Relaxed structures from a DFT study of Li on Nb's site in Nb2O5 (C2/c)

They can include metastable forms and reference structures, such as a clean host or a free molecule. Learned potentials proposed many of the starting structures, and made any amorphous part.

A periodic cell (LiNb47O120, charge +1, atomic moments summing to 0.9 μB), relaxed in r2SCAN with forces of up to 0.16 eV/Å left:
168
Lattice="-12.7944 0 -0.0595 -3.5454 7.3394 -10.813 -3.5454 -7.3394 -10.813" pbc="T T T"
Li -18.02 0.756 -20.015
O -10.189 -0.344 -19.674
O -12.736 0.297 -19.159
O -15.645 -0.279 -18.779
O -11.745 -2.065 -18.289
O -18.147 0.362 -18.161
O -8.155 -0.436 -17.677
Nb -9.939 -1.167 -17.601
Nb -6.369 -1.167 -17.606
Nb -16.369 1.26 -17.635
Nb -12.777 1.286 -17.621
O -14.559 1.987 -17.61
O -17.363 -2.094 -16.967
O -10.963 0.378 -16.964
O -17.384 2.833 -16.928
O -13.498 -0.265 -16.489
O -7.068 2.124 -16.525
O -7.109 -2.711 -16.434
O -9.937 -2.138 -16.062
O -16.329 0.297 -16.06
O -9.916 2.751 -16.068
O -12.462 -2.779 -15.574
O -12.43 2.098 -15.578
O -6.079 -0.368 -15.517
O -8.888 -4.41 -14.903
Nb -10.672 -3.688 -14.895
Nb -7.1 -3.695 -14.907
O -15.268 -1.99 -14.912
Nb -17.047 -1.236 -14.942
Nb -13.493 -1.229 -14.948
O -8.858 0.471 -14.938
Nb -10.673 1.181 -14.91
Nb -7.087 1.187 -14.918
O -15.198 2.867 -14.857
Nb -16.93 3.594 -14.868
Nb -13.42 3.687 -14.88
O -11.682 -0.358 -14.253
O -11.622 4.521 -14.257
O -5.291 -2.801 -14.223
O -5.261 2.101 -14.239
O -14.196 0.282 -13.759
O -7.775 2.749 -13.771
O -14.217 -4.645 -13.667
O -7.814 -2.143 -13.734
O -14.139 5.152 -13.721
O -17.067 -5.159 -13.378
O -10.662 -2.702 -13.358
O -17.056 -0.294 -13.378
O -10.613 2.145 -13.371
O -17.041 4.619 -13.367
O -13.191 -2.06 -12.902
O -6.78 0.398 -12.872
O -13.124 2.776 -12.859
O -6.817 -4.498 -12.839
O -6.79 5.301 -12.836
Nb -11.39 -6.099 -12.179
O -9.61 -5.287 -12.162
Nb -5.005 -3.56 -12.219
Nb -14.124 -3.541 -12.21
Nb -11.333 -1.165 -12.182
Nb -7.783 -1.15 -12.21
O -9.572 -0.421 -12.166
Nb -14.175 1.265 -12.219
Nb -4.965 1.27 -12.174
O -15.973 1.981 -12.231
Nb -11.332 3.675 -12.168
Nb -7.776 3.711 -12.213
O -9.548 4.428 -12.208
Nb -14.201 6.177 -12.15
Nb -4.982 6.177 -12.165
Nb -7.844 -5.982 -12.105
O -15.968 -2.985 -12.139
O -12.326 5.2 -11.592
O -12.479 -4.573 -11.497
O -5.996 -2.009 -11.549
O -12.4 0.35 -11.541
O -5.979 2.829 -11.531
O -14.914 -0.303 -11.063
O -14.916 4.546 -11.098
O -14.99 -5.419 -11.042
O -8.515 -2.706 -11.031
O -8.508 2.172 -11.044
O -8.501 7.091 -11.039
O -5.157 -4.515 -10.673
O -11.409 -2.183 -10.69
O -11.313 -7.045 -10.647
O -4.97 0.307 -10.628
O -11.337 2.693 -10.63
O -4.956 5.223 -10.609
O -13.765 6.794 -10.27
O -13.945 -2.867 -10.162
O -13.886 2.06 -10.162
O -7.482 4.542 -10.161
O -15.829 -5.17 -10.07
O -7.528 -5.249 -10.1
O -7.493 -0.342 -10.142
O -3.676 -6.397 -9.6
O -10.281 5.341 -9.563
Nb -5.775 -6.094 -9.496
O -10.319 -4.41 -9.484
Nb -12.155 -3.765 -9.452
Nb -8.574 -3.625 -9.464
O -3.925 -1.994 -9.481
Nb -14.942 -1.265 -9.519
Nb -5.703 -1.239 -9.468
O -10.297 0.447 -9.477
Nb -12.092 1.168 -9.485
Nb -8.52 1.202 -9.503
O -3.911 2.907 -9.462
Nb -14.916 3.62 -9.534
Nb -5.694 3.643 -9.479
Nb -12.138 6.064 -9.509
Nb -8.548 6.062 -9.512
O -6.723 -2.781 -8.829
O -13.126 -0.394 -8.827
O -6.714 2.096 -8.821
O -13.086 4.474 -8.84
O -13.13 -5.208 -8.746
O -9.253 -2.123 -8.322
O -2.844 0.258 -8.299
O -9.236 2.732 -8.326
O -2.793 5.203 -8.349
O -12.076 -2.696 -7.959
O -5.685 -5.157 -7.95
O -5.684 -0.269 -7.926
O -12.083 2.13 -7.94
O -5.687 4.612 -7.937
O -14.643 -2.178 -7.507
O -14.608 2.798 -7.472
O -8.187 -4.493 -7.445
O -8.207 0.379 -7.432
O -4.551 -2.987 -6.866
Nb -6.417 -3.615 -6.78
Nb -12.775 -1.185 -6.814
Nb -9.219 -1.141 -6.766
Nb -6.394 1.292 -6.776
Nb -2.816 1.264 -6.769
O -4.605 1.99 -6.761
Nb -12.795 3.719 -6.815
Nb -9.22 3.73 -6.8
O -11.011 4.444 -6.807
O -11.02 -0.437 -6.743
Nb -2.792 -3.44 -6.341
O -13.836 0.333 -6.157
O -7.407 -2.056 -6.131
O -7.425 2.831 -6.128
O -9.928 -2.71 -5.63
O -3.554 -0.29 -5.602
O -9.945 2.199 -5.603
O -12.846 -2.197 -5.273
O -12.797 2.721 -5.273
O -6.394 0.303 -5.239
O -8.911 -0.348 -4.737
O -2.532 2.089 -4.724
O -2.586 -2.761 -4.623
O -5.319 -1.97 -4.082
Nb -7.107 -1.241 -4.075
O -11.726 0.466 -4.093
Nb -13.501 1.214 -4.107
Nb -9.944 1.204 -4.075
Nb -3.629 -1.045 -3.944
O -1.752 -0.337 -3.39
O -8.143 2.115 -3.421
O -4.348 0.404 -2.911
O -7.089 -0.259 -2.534
O -9.613 0.362 -2.047
O -12.437 -0.463 -1.431
O -2.441 0.403 -0.72

A periodic cell (LiNb19O50), relaxed in r2SCAN with forces of up to 0.70 eV/Å left:
70
Lattice="6.3972 -7.3394 0.0298 -7.8231 -2.4465 5.3619 -4.9713 -7.3394 -5.4214" pbc="T T T"
Nb -0.681 -13.522 -4.112
Nb -3.576 -10.997 -4.139
O -5.543 -7.045 -4.12
Li -3.992 -6.341 -3.543
O -1.813 -15.014 -3.367
O -1.753 -10.09 -3.428
O 2.081 -11.89 -2.941
O -4.284 -9.475 -2.929
O -7.1 -10.04 -2.554
O -0.74 -12.451 -2.534
O -0.691 -7.654 -2.507
O -3.276 -11.784 -2.127
O 3.186 -9.413 -2.023
O -3.243 -7.001 -1.885
Nb -1.307 -10.907 -1.461
O 0.277 -5.344 -1.466
Nb -4.158 -13.253 -1.419
Nb 2.2 -11.03 -1.423
Nb -4.242 -8.563 -1.362
Nb -7.806 -8.487 -1.424
Nb 2.055 -6.029 -1.38
O -6.031 -12.786 -1.307
O 0.398 -10.178 -1.324
O -6.038 -7.792 -1.338
Nb -1.506 -6.174 -1.344
O -2.488 -14.268 -0.75
O -8.882 -11.838 -0.743
O -2.431 -9.422 -0.714
O 3.887 -6.964 -0.701
O -2.442 -4.542 -0.737
O -4.947 -10.119 -0.21
O 1.385 -7.561 -0.176
O -4.964 -5.178 -0.238
O 1.405 -2.56 -0.181
O -7.858 -14.38 0.135
O -1.462 -11.911 0.134
O -7.809 -9.499 0.116
O -1.431 -2.187 0.141
O -1.385 -7.047 0.231
O -4.02 -12.702 0.641
O 2.347 -5.183 0.609
O -10.323 -9.941 0.725
O -10.289 -8.487 0.673
O -3.945 -7.719 0.7
O -3.943 -2.764 0.702
Nb -8.486 -6.052 1.213
O -6.754 -11.794 1.303
Nb -8.491 -11.02 1.278
Nb -2.135 -8.633 1.348
Nb 1.434 -8.567 1.345
O -6.748 -6.868 1.272
Nb -4.952 -6.167 1.294
O -0.378 -4.404 1.32
Nb -2.172 -3.683 1.324
Nb -4.969 -11.069 1.353
O -0.354 -9.329 1.362
O -9.458 -7.852 1.761
O -3.161 -10.178 1.972
O -3.171 -5.241 1.987
O -5.713 -4.585 2.424
O -5.707 -9.528 2.469
O 0.649 -7.1 2.624
O -8.573 -5.193 2.809
O -2.177 -7.622 2.874
O -4.7 -6.953 3.347
O -4.662 -2.063 3.383
Nb -5.708 -3.59 3.932
Nb -2.873 -10.928 4.045
O -1.093 -10.196 3.97
Nb -2.88 -6.066 4.024

A periodic cell (LiNb19O50), relaxed in r2SCAN with forces of up to 1.01 eV/Å left:
70
Lattice="6.3972 -7.3394 0.0298 -7.8231 -2.4465 5.3619 -4.9713 -7.3394 -5.4214" pbc="T T T"
Nb -0.624 -13.558 -4.091
Nb -3.487 -11.014 -4.106
O -5.479 -7.059 -4.064
Li -3.673 -6.892 -3.913
O -1.737 -10.167 -3.409
O -1.81 -15.026 -3.35
O -4.265 -9.501 -2.92
O -0.755 -7.594 -2.556
O -0.68 -12.502 -2.512
O -7.092 -10.046 -2.527
O -3.225 -11.86 -1.985
O 3.144 -9.495 -2.022
O -3.271 -6.992 -1.947
O 0.444 -10.269 -1.459
O -6.054 -12.681 -1.353
Nb -1.372 -10.991 -1.446
Nb -7.823 -8.466 -1.384
Nb -4.264 -8.544 -1.365
Nb -1.553 -6.15 -1.371
O 0.259 -5.354 -1.45
O -6.044 -7.783 -1.343
Nb 2.042 -6.012 -1.319
Nb -4.261 -13.286 -1.205
Nb 2.193 -10.766 -0.928
O -8.826 -11.926 -0.817
O -2.449 -14.281 -0.672
O -2.42 -9.44 -0.724
O 3.887 -7.003 -0.669
O -2.507 -4.524 -0.697
O -4.98 -5.194 -0.301
O -4.978 -10.05 -0.181
O 1.371 -2.775 -0.247
O 1.358 -7.57 -0.134
O -4.935 -14.817 0.149
O -7.816 -14.429 0.141
O -7.786 -9.483 0.142
O -1.364 -11.884 0.187
O -1.415 -7.047 0.191
O -1.494 -2.226 0.162
O -10.264 -10.328 0.512
O -3.888 -12.485 0.679
O -3.947 -7.703 0.693
O 2.388 -5.248 0.653
O -4.028 -2.744 0.759
O -6.776 -11.813 1.248
Nb -8.599 -10.985 1.235
Nb -2.173 -8.658 1.324
O -6.744 -6.887 1.314
Nb -4.955 -6.122 1.305
Nb -8.445 -6.014 1.289
Nb -5.069 -11.016 1.374
O -0.368 -9.339 1.363
O -0.309 -4.474 1.414
Nb -2.029 -3.734 1.401
O -4.79 -14.675 1.531
Nb 1.313 -8.372 1.509
O -9.682 -7.534 1.931
O -3.14 -5.256 1.946
O -3.185 -10.147 2.057
O -5.738 -9.542 2.54
O -5.641 -4.63 2.469
O 0.579 -7.047 2.678
O -2.127 -7.625 2.839
O -8.49 -5.111 2.864
O -4.676 -7.005 3.34
O -4.67 -2.064 3.381
Nb -2.865 -6.126 4.019
Nb -5.672 -3.591 4.039
Nb -2.837 -10.922 4.061
O -1.074 -10.216 4.059

A periodic cell (LiNb47O120, charge +2), relaxed in r2SCAN with forces of up to 0.11 eV/Å left:
168
Lattice="-12.7944 0 -0.0595 -3.5454 7.3394 -10.813 -3.5454 -7.3394 -10.813" pbc="T T T"
O -7.545 0.388 -20.256
Li -18.772 -0.408 -20.052
O -10.294 -0.361 -19.618
O -12.817 0.314 -19.175
O -15.691 -0.217 -18.837
O -11.777 -2.069 -18.277
O -18.187 0.309 -18.173
Nb -12.873 1.325 -17.661
O -14.667 1.983 -17.71
Nb -9.985 -1.131 -17.614
Nb -16.462 1.177 -17.576
Nb -6.415 -1.204 -17.482
O -8.183 -0.46 -17.541
O -11.007 0.396 -16.969
O -17.427 2.808 -17.009
O -17.356 -2.09 -16.921
O -13.537 -0.238 -16.512
O -7.09 2.153 -16.498
O -7.094 -2.766 -16.38
O -9.984 -2.144 -16.072
O -9.93 2.792 -16.072
O -16.314 0.306 -16.014
O -12.488 -2.765 -15.575
O -12.475 2.104 -15.609
O -6.07 -0.367 -15.482
Nb -13.521 -1.216 -14.981
Nb -10.654 1.271 -14.989
O -8.892 -4.417 -14.878
Nb -10.665 -3.654 -14.905
O -15.275 -1.989 -14.907
Nb -17.076 -1.288 -14.881
O -8.874 0.497 -14.93
Nb -7.098 1.214 -14.899
O -15.22 2.874 -14.886
Nb -16.947 3.624 -14.873
Nb -13.441 3.683 -14.912
Nb -7.093 -3.759 -14.846
O -11.671 -0.331 -14.281
O -11.648 4.53 -14.269
O -5.276 -2.827 -14.184
O -5.263 2.114 -14.246
O -14.191 0.308 -13.778
O -7.774 2.752 -13.751
O -14.173 5.164 -13.751
O -14.217 -4.633 -13.682
O -7.795 -2.153 -13.728
O -17.041 -5.175 -13.37
O -10.657 -2.663 -13.359
O -17.046 -0.287 -13.358
O -10.652 2.159 -13.396
O -17.019 4.64 -13.372
O -13.168 -2.01 -12.936
O -6.765 0.392 -12.867
O -13.149 2.81 -12.867
O -6.773 -4.507 -12.807
O -6.78 5.311 -12.836
Nb -11.268 -0.974 -12.375
Nb -14.078 -3.492 -12.264
Nb -11.366 -6.114 -12.232
O -9.613 -5.27 -12.211
O -15.933 -2.972 -12.16
Nb -7.72 -1.185 -12.197
O -9.525 -0.352 -12.21
Nb -14.201 1.295 -12.241
Nb -4.972 1.292 -12.175
O -15.984 2.024 -12.242
Nb -11.346 3.69 -12.187
Nb -7.781 3.736 -12.199
O -9.562 4.436 -12.22
Nb -14.196 6.187 -12.206
Nb -7.852 -5.968 -12.062
Nb -4.937 -3.64 -12.147
Nb -4.967 6.196 -12.149
O -12.378 0.401 -11.583
O -12.341 5.23 -11.596
O -12.421 -4.505 -11.536
O -5.978 -2.065 -11.536
O -5.991 2.829 -11.53
O -14.912 -0.258 -11.075
O -8.529 7.087 -11.06
O -8.538 -2.665 -11.034
O -8.514 2.188 -11.045
O -14.911 4.626 -11.038
O -11.327 -7.029 -10.676
O -14.828 -5.183 -10.746
O -11.309 -1.997 -10.721
O -4.955 -4.592 -10.6
O -4.96 0.313 -10.634
O -11.346 2.721 -10.643
O -4.961 5.182 -10.638
O -13.765 6.847 -10.294
O -7.553 -5.202 -10.173
O -13.897 -2.775 -10.223
O -13.888 2.087 -10.173
O -7.487 4.552 -10.163
O -7.474 -0.331 -10.146
O -14.404 -5.691 -9.667
Nb -11.96 -3.419 -9.707
Nb -5.597 -6.209 -9.499
O -10.324 -4.407 -9.549
Nb -8.528 -3.66 -9.498
O -3.915 -1.986 -9.503
Nb -14.956 -1.219 -9.529
Nb -5.693 -1.211 -9.471
O -10.298 0.469 -9.489
Nb -12.083 1.191 -9.49
Nb -8.515 1.213 -9.507
O -3.9 2.926 -9.452
Nb -14.908 3.621 -9.509
Nb -5.693 3.654 -9.465
O -10.28 5.359 -9.533
Nb -12.093 6.065 -9.528
Nb -8.512 6.099 -9.504
O -13.326 -5.124 -9.027
O -6.73 -2.771 -8.846
O -13.108 -0.381 -8.847
O -6.713 2.102 -8.82
O -13.089 4.519 -8.832
O -9.277 -2.122 -8.353
O -2.83 0.284 -8.303
O -9.238 2.736 -8.337
O -2.799 5.228 -8.29
O -12.123 -2.752 -8.009
O -12.083 2.153 -7.951
O -5.662 -5.15 -7.924
O -5.668 -0.26 -7.927
O -5.69 4.629 -7.934
O -8.235 -4.487 -7.472
O -14.653 -2.169 -7.536
O -14.609 2.815 -7.466
O -8.196 0.382 -7.45
Nb -6.386 -3.672 -6.878
O -4.562 -2.922 -6.856
Nb -12.775 -1.185 -6.839
Nb -9.185 -1.173 -6.799
O -11.02 -0.482 -6.775
Nb -6.413 1.301 -6.778
Nb -2.823 1.271 -6.752
O -4.604 1.986 -6.761
Nb -12.799 3.73 -6.801
Nb -9.236 3.732 -6.81
O -11.025 4.465 -6.808
Nb -2.811 -3.406 -6.348
O -7.416 -2.068 -6.151
O -13.812 0.331 -6.161
O -7.439 2.833 -6.122
O -9.949 -2.717 -5.655
O -3.532 -0.293 -5.605
O -9.969 2.199 -5.631
O -12.851 -2.218 -5.309
O -6.391 0.298 -5.253
O -12.79 2.716 -5.271
O -8.913 -0.338 -4.749
O -2.518 2.063 -4.713
O -2.574 -2.749 -4.626
O -5.311 -1.965 -4.067
Nb -7.099 -1.269 -4.125
O -11.705 0.45 -4.091
Nb -13.467 1.194 -4.109
Nb -9.921 1.209 -4.107
Nb -3.627 -1.014 -3.924
O -1.729 -0.339 -3.383
O -8.154 2.138 -3.439
O -4.322 0.432 -2.914
O -7.106 -0.255 -2.576
O -9.629 0.393 -2.049
O -12.425 -0.425 -1.405
O -2.465 0.393 -0.701

A periodic cell (LiNb19O50, charge -1, atomic moments summing to 0.8 μB), relaxed in r2SCAN with forces of up to 0.83 eV/Å left:
70
Lattice="6.3972 -7.3394 0.0298 -7.8231 -2.4465 5.3619 -4.9713 -7.3394 -5.4214" pbc="T T T"
Nb -0.613 -13.56 -4.086
Nb -3.57 -11.043 -4.125
O -5.456 -7.043 -4.074
Li -3.729 -6.462 -3.753
O -1.771 -15.057 -3.382
O -1.743 -10.131 -3.413
O 2.071 -11.979 -2.886
O -4.251 -9.496 -2.915
O -0.768 -7.524 -2.572
O -0.71 -12.481 -2.496
O -7.076 -10.069 -2.512
O -3.262 -11.823 -2.072
O 3.151 -9.447 -2.035
O -3.207 -6.989 -1.884
Nb -1.298 -10.881 -1.549
Nb -4.135 -13.323 -1.361
Nb 2.189 -11.077 -1.399
O 0.407 -10.167 -1.37
Nb -4.214 -8.556 -1.357
Nb -7.772 -8.454 -1.449
O -6.005 -7.774 -1.357
O 0.283 -5.371 -1.425
O -5.994 -12.822 -1.269
Nb 2.067 -6.045 -1.314
Nb -1.486 -6.203 -1.225
O -2.311 -14.164 -0.815
O -8.82 -11.898 -0.785
O -2.414 -9.413 -0.713
O 3.91 -7.005 -0.655
O -2.436 -4.561 -0.717
O 1.376 -2.76 -0.252
O -4.989 -10.03 -0.183
O 1.392 -7.603 -0.153
O -4.973 -5.184 -0.183
O -7.843 -9.414 0.128
O -7.824 -14.424 0.17
O -1.348 -11.784 0.177
O -1.448 -2.213 0.166
O -1.329 -7.056 0.325
O -4.357 -14.984 0.356
O -10.352 -10.295 0.544
O -3.922 -12.5 0.622
O -3.915 -7.703 0.726
O 2.37 -5.24 0.664
O -3.946 -2.807 0.731
Nb -8.413 -5.883 1.14
O -6.829 -11.746 1.242
Nb -8.668 -10.907 1.202
Nb -5.091 -11.055 1.342
O -9.831 -7.592 1.305
O -6.778 -6.894 1.295
O -0.359 -9.346 1.373
Nb -2.177 -8.685 1.387
Nb 1.423 -8.614 1.374
Nb -4.983 -6.16 1.366
O -0.384 -4.434 1.352
Nb -2.175 -3.71 1.368
O -3.184 -10.182 2.016
O -3.132 -5.286 2.004
O -5.709 -9.53 2.521
O -5.663 -4.65 2.509
O 0.686 -7.137 2.649
O -8.593 -5.241 2.831
O -2.145 -7.669 2.908
O -4.666 -7.006 3.382
O -4.661 -2.074 3.401
Nb -2.916 -10.993 4.04
O -1.124 -10.264 3.977
Nb -5.721 -3.573 4.049
Nb -2.846 -6.102 4.053

A periodic cell (LiNb19O50, charge +1, atomic moments summing to 0.9 μB), relaxed in r2SCAN with forces of up to 0.38 eV/Å left:
70
Lattice="6.3972 -7.3394 0.0298 -7.8231 -2.4465 5.3619 -4.9713 -7.3394 -5.4214" pbc="T T T"
O -5.265 -7.005 -4.487
Nb -0.891 -13.375 -4.085
Nb -3.613 -10.873 -4.087
Li -3.214 -6.191 -3.701
O -1.709 -14.995 -3.395
O -1.72 -10.121 -3.409
O 2.101 -12.011 -2.976
O -4.24 -9.394 -2.958
O -0.687 -12.501 -2.518
O -7.099 -10.042 -2.51
O -0.661 -7.589 -2.421
O -3.208 -11.779 -2.117
O 3.115 -9.471 -2.032
O -3.182 -6.953 -1.894
O -6.019 -7.706 -1.453
Nb -4.065 -13.26 -1.396
Nb 2.135 -11.188 -1.431
Nb -1.341 -10.871 -1.375
Nb -7.768 -8.498 -1.377
Nb -4.223 -8.42 -1.36
Nb 2.141 -6.085 -1.375
O -5.938 -12.809 -1.275
O 0.425 -10.223 -1.341
Nb -1.39 -6.058 -1.296
O 0.401 -5.309 -1.276
O -8.749 -11.881 -0.792
O -2.426 -9.378 -0.704
O 3.956 -6.967 -0.704
O -2.446 -4.497 -0.675
O -2.556 -14.358 -0.625
O -4.965 -10.06 -0.293
O 1.361 -2.661 -0.262
O -6.065 -16.376 -0.199
O -4.98 -5.227 -0.212
O 1.455 -7.585 -0.144
O -1.458 -11.945 0.084
O -7.76 -14.412 0.162
O -7.736 -9.433 0.167
O -1.452 -2.152 0.175
O -1.409 -7.022 0.263
O -10.221 -10.186 0.587
O -3.984 -12.635 0.666
O -3.967 -7.705 0.699
O 2.449 -5.192 0.722
O -3.944 -2.787 0.744
O -6.79 -11.73 1.233
Nb -5.053 -11.035 1.238
Nb -2.153 -8.635 1.312
O -6.757 -6.846 1.315
Nb -8.615 -10.928 1.356
O -0.368 -9.351 1.364
Nb 1.414 -8.609 1.371
Nb -4.989 -6.156 1.38
Nb -8.561 -6.127 1.366
O -0.356 -4.373 1.381
Nb -2.187 -3.693 1.364
O -3.192 -10.133 1.964
O -3.117 -5.267 2.019
O -9.428 -7.586 2.11
O -5.705 -9.518 2.453
O -5.632 -4.573 2.496
O 0.731 -7.094 2.629
O -8.39 -4.98 2.835
O -2.098 -7.672 2.908
O -4.639 -6.981 3.383
O -4.63 -2.038 3.378
Nb -3.101 -11.101 3.977
Nb -2.734 -6.166 3.999
Nb -5.408 -3.67 4.093
O -1.074 -10.021 4.254

A periodic cell (LiNb19O50, charge +2), relaxed in HSE06 with forces of up to 0.43 eV/Å left:
70
Lattice="6.3972 -7.3394 0.0298 -7.8231 -2.4465 5.3619 -4.9713 -7.3394 -5.4214" pbc="T T T"
O 1.345 -13.755 -4.155
Nb -0.996 -13.372 -4.085
Nb -3.532 -10.791 -4.016
Li -2.927 -6.674 -3.679
O -1.709 -10.142 -3.398
O -1.729 -14.966 -3.344
O -4.225 -9.388 -2.896
O -0.709 -12.475 -2.58
O -7.117 -10.016 -2.573
O -0.828 -7.57 -2.613
O -3.22 -11.813 -2.031
O 3.12 -9.545 -2.009
O -3.266 -6.971 -1.836
O 0.472 -10.376 -1.385
Nb -7.807 -8.521 -1.399
O -6.032 -7.833 -1.381
Nb 2.14 -6.096 -1.353
Nb -4.124 -13.218 -1.286
O -6 -12.865 -1.275
Nb -1.367 -10.933 -1.334
Nb -4.239 -8.445 -1.284
Nb -1.449 -6.081 -1.319
O 0.364 -5.463 -1.324
Nb 2.227 -10.773 -0.876
O -8.784 -11.94 -0.815
O -2.57 -14.362 -0.657
O -2.416 -9.443 -0.712
O 3.952 -7.033 -0.644
O -2.466 -4.519 -0.623
O -4.926 -5.176 -0.176
O 1.422 -2.761 -0.209
O -5.121 -15.205 -0.09
O -4.917 -10.072 -0.141
O -7.908 -14.446 0.026
O 1.46 -7.561 -0.05
O -1.479 -11.964 0.083
O -7.796 -9.489 0.081
O -1.476 -2.201 0.132
O -1.435 -7.059 0.162
O -10.19 -10.344 0.475
O -6.037 -15.07 0.713
O -4.008 -12.641 0.67
O -3.962 -7.698 0.699
O 2.417 -5.193 0.752
O -4.001 -2.712 0.757
O -6.745 -11.72 1.26
Nb -8.564 -11.018 1.266
O -0.384 -9.25 1.336
Nb -2.226 -8.609 1.338
O -6.773 -6.798 1.299
Nb -5.015 -11.034 1.354
Nb -8.61 -6.208 1.364
Nb -5.033 -6.111 1.369
Nb -2.018 -3.725 1.395
Nb 1.272 -8.407 1.518
O -0.289 -4.357 1.462
O -3.193 -10.13 2.042
O -3.081 -5.225 1.998
O -9.562 -7.596 2.096
O -5.589 -4.642 2.54
O -5.719 -9.572 2.554
O 0.687 -7.02 2.676
O -2.135 -7.634 2.817
O -8.562 -5.102 2.777
O -4.668 -7.046 3.334
O -4.676 -2.07 3.353
Nb -2.847 -6.053 3.94
Nb -2.834 -10.981 4.024
O -1.067 -10.321 4.082
Nb -5.647 -3.581 4.056

A periodic cell (LiNb19O50, charge +1, net moment 1 μB), relaxed in HSE06 with forces of up to 0.80 eV/Å left:
70
Lattice="6.3972 -7.3394 0.0298 -7.8231 -2.4465 5.3619 -4.9713 -7.3394 -5.4214" pbc="T T T"
O 1.272 -13.663 -4.164
Nb -0.861 -13.403 -4.075
Nb -3.486 -10.918 -4.044
Li -3.065 -6.592 -3.755
O -1.708 -14.969 -3.379
O -1.716 -10.149 -3.397
O -4.2 -9.457 -2.87
O -0.751 -12.485 -2.564
O -7.124 -10.022 -2.588
O -0.785 -7.594 -2.591
O -3.233 -11.842 -1.994
O 3.11 -9.541 -2.013
O -3.242 -7 -1.878
O 0.454 -10.393 -1.389
Nb -7.811 -8.512 -1.393
O -6.031 -7.846 -1.408
Nb -4.172 -13.259 -1.256
O -6.002 -12.841 -1.293
Nb -1.399 -10.943 -1.325
Nb -4.232 -8.484 -1.337
Nb -1.462 -6.1 -1.346
Nb 2.145 -6.089 -1.329
O 0.363 -5.475 -1.315
Nb 2.213 -10.783 -0.891
O -8.784 -11.895 -0.827
O -2.527 -14.355 -0.657
O -2.42 -9.442 -0.699
O 3.953 -7.027 -0.664
O -2.471 -4.526 -0.654
O -4.926 -5.182 -0.188
O 1.455 -2.774 -0.181
O -5.071 -15.18 -0.107
O -4.919 -10.057 -0.131
O 1.447 -7.582 -0.066
O -8.014 -14.367 0.043
O -1.466 -11.945 0.112
O -7.795 -9.476 0.087
O -1.494 -2.202 0.129
O -1.456 -7.054 0.159
O -10.194 -10.339 0.495
O -3.992 -12.633 0.682
O -3.964 -7.685 0.71
O 2.431 -5.24 0.749
O -4.016 -2.726 0.747
O -5.917 -14.955 0.85
O -6.745 -11.702 1.251
Nb -8.586 -11.017 1.268
Nb -2.226 -8.591 1.345
O -6.764 -6.793 1.3
Nb -5.019 -11.028 1.359
O -0.387 -9.226 1.352
Nb -8.605 -6.215 1.362
Nb -5.015 -6.12 1.363
O -0.293 -4.362 1.444
Nb -2.028 -3.729 1.388
Nb 1.29 -8.403 1.513
O -3.182 -10.132 2.04
O -3.096 -5.218 1.979
O -9.527 -7.621 2.089
O -5.591 -4.635 2.548
O -5.695 -9.564 2.571
O 0.707 -7.014 2.658
O -2.156 -7.621 2.828
O -8.574 -5.122 2.787
O -4.685 -7.026 3.327
O -4.668 -2.062 3.357
Nb -2.836 -10.979 4.018
Nb -2.879 -6.065 3.974
O -1.067 -10.356 4.081
Nb -5.635 -3.581 4.059

A periodic cell (LiNb19O50), relaxed in HSE06 with forces of up to 0.63 eV/Å left:
70
Lattice="6.3972 -7.3394 0.0298 -7.8231 -2.4465 5.3619 -4.9713 -7.3394 -5.4214" pbc="T T T"
O 1.088 -14.199 -4.444
Nb -0.809 -13.435 -4.1
Nb -3.559 -10.957 -4.081
Li -3.355 -6.245 -3.738
O -1.712 -14.974 -3.383
O -1.708 -10.12 -3.396
O -4.185 -9.474 -2.881
O 2.133 -11.955 -2.835
O -0.689 -12.492 -2.6
O -7.119 -10.023 -2.572
O -0.719 -7.577 -2.534
O -3.214 -11.835 -2.106
O 3.161 -9.448 -2.024
O -3.199 -7.01 -1.893
Nb -4.067 -13.284 -1.376
Nb 2.176 -11.103 -1.362
Nb -1.346 -10.899 -1.39
Nb -7.778 -8.507 -1.389
Nb -4.202 -8.479 -1.367
O -6.012 -7.82 -1.427
Nb 2.15 -6.07 -1.353
O -5.935 -12.912 -1.265
O 0.4 -10.289 -1.329
Nb -1.432 -6.084 -1.344
O 0.384 -5.428 -1.298
O -8.771 -11.896 -0.801
O -2.409 -9.418 -0.697
O 3.929 -6.998 -0.709
O -2.437 -4.532 -0.668
O -2.555 -14.372 -0.626
O -6.116 -16.326 -0.266
O -4.922 -10.047 -0.192
O 1.44 -2.704 -0.173
O 1.472 -7.581 -0.09
O -4.936 -5.16 -0.124
O -1.467 -11.961 0.025
O -7.863 -14.384 0.089
O -7.758 -9.454 0.09
O -1.496 -2.165 0.114
O -1.427 -7.036 0.166
O -10.18 -10.231 0.566
O -3.973 -12.608 0.662
O -3.961 -7.666 0.688
O 2.472 -5.212 0.707
O -3.94 -2.741 0.756
O -6.75 -11.655 1.239
Nb -8.627 -10.97 1.314
Nb -5.024 -11.025 1.293
Nb -2.161 -8.606 1.313
O -6.746 -6.745 1.318
O -0.36 -9.235 1.376
Nb 1.43 -8.579 1.384
Nb -8.572 -6.12 1.358
Nb -4.97 -6.148 1.376
O -0.359 -4.286 1.365
Nb -2.187 -3.68 1.355
O -3.164 -10.085 1.976
O -3.121 -5.214 2.016
O -9.418 -7.551 2.088
O -5.676 -9.527 2.53
O -5.614 -4.598 2.589
O 0.775 -7.082 2.666
O -2.153 -7.597 2.809
O -8.449 -4.98 2.784
O -4.653 -7.004 3.359
O -4.635 -2.072 3.386
Nb -3.04 -11.047 3.988
Nb -2.772 -6.122 4.004
Nb -5.482 -3.628 4.102
O -1.077 -10.142 4.303
